[DFT-r2SCAN] Ag1 Co4 Sc3 in Im-3m: crystallographic density Dx = 6.60 g/cm^3, formation energy ΔEcp relative to the most competing phases = 235 meV/atom, cohesive energy = 4.29 eV per atom, Fermi-level density of states = 0.18 per eV per atom
[r2SCAN+rVV10] SeO2 in Pna21: shear modulus of elasticity = 16 GPa, E = 39 GPa
[r2SCAN+U] molybdic oxide in R3c: average volume per atom = 13 Å3/atom [expt.: MoO3 (Pnma): volume 12.69 Å³/atom (diffraction)]
[DFT-r2SCAN] NaTl-type LiZn in Fd-3m: net magnetic moment μ = 0.0 μB per atom
[DFT-HSE06] Ga1 Ge1 N3 Zn1 in P21: lattice thermal conductivity along the most conductive direction at 300 K from the Boltzmann transport equation with HSE06 = 80.25 W/mK
[DFT-r2SCAN] (010)-oriented Al1 F4 In1 surface in Imma: E_surf = 0.1 J m⁻²
[r2SCAN+U] CmVO4 in I41/a: theoretical energy gap = 2.9 eV
[DFT-r2SCAN] (103)-oriented Cu3 La1 O7 Sr2 surface in Pmmm: E_vac − EF = 4.9 eV